## Ca4BiO6 [#146]
HSE06 results
theoretical electronic band gap: 1.70 eV

## KNbSe2 [#11]
r2SCAN+rVV10 results
net magnetization: 0.00 μB per atom

## PbZn8Be23Te32 [P-42m]
r2SCAN results
enthalpy of formation: -0.45 eV/atom

## GeSiS3 [Pc]
r2SCAN+rVV10 results
mass per unit volume: 2.69 g/cm³
decomposition energy (negative if stable): 43 meV/atom
atomization energy per atom: 4.14 eV/atom

## Ag2Al6AsP3S4 [#26]
r2SCAN results
mass per unit volume: 3.29 g/cm³
decomposition energy (negative if stable): 27 meV/atom
atomization energy per atom: 4.06 eV/atom

## Ca4ZnSi3 [#44]
r2SCAN results
net magnetization: 0.00 μB per atom

## W3Ru3C [#227], (110) slab
r2SCAN results
surface energy σ: 2.74 J m⁻²

## Ba8Sr7Pb(O2)16 [#1], (001) slab
r2SCAN results
surface energy σ: 0.50 J m⁻²

## TiNi (titanium nickelide) [#141]
r2SCAN results
volume per atom: 13.8 A^3/atom
experiment: TiNi (P21/m): volume = 13.69 Å³/atom (diffraction)

## TlMgHgNbO6 [R3]
r2SCAN results
net magnetization: 0.00 μB per atom

## HgW7F48 [#6]
HSE06 results
theoretical electronic band gap: 3.60 eV

## TlSbTe2 [R-3m]
r2SCAN+rVV10 results
theoretical electronic band gap: 0.21 eV

## Sr2Au3 [#166]
r2SCAN+rVV10, with faces that a learned potential relaxed and DFT didn't results
nanoparticle formation energy ΔEf at a size of 5 nm, using slab models relaxed only with a machine-learned interatomic potential: -0.533 eV/atom

## KCr21S36 [#164]
r2SCAN results
relative area of the most exposed facet family in the Wulff construction: 78 %
Wulff shape flatness: 7.94
degree of elongation of the equilibrium particle shape: 1
E_f of a 5 nm nanoparticle: -0.878 eV/atom

## LiSr2Mg2AlN4 [#1]
HSE06 results
theoretical smallest direct gap: 2.83 eV
bandgap calculated with spin–orbit coupling (SOC): 2.83 eV

## CuV2O5 [#2]
HSE06 results
theoretical smallest direct gap: 1.24 eV

## Sr5La2Pd17 [#164]
r2SCAN results
shear modulus: 36 GPa
Young's modulus (Y): 96 GPa

## NaB6 [#191]
r2SCAN results
enthalpy of formation: 0.09 eV/atom

## EuYPd6 [P4/mmm]
r2SCAN results
enthalpy of formation: -0.73 eV/atom

## IrTa3W2CN3 [#25]
PBEsol results
enthalpy of formation: -0.84 eV/atom

## LiCu4In [#216]
r2SCAN results
net magnetization: 0.00 μB per atom

## GaTiO3 [C2/m]
r2SCAN results
mass per unit volume: 4.96 g/cm³
decomposition energy (negative if stable): 117 meV/atom
atomization energy per atom: 5.80 eV/atom

## ErGaO3 [P63cm]
r2SCAN results
remark: 4f moments left out
net magnetization: 0.00 μB per atom

## Cd6Te5S [#156]
r2SCAN results
ε∞ (r2SCAN): 7.33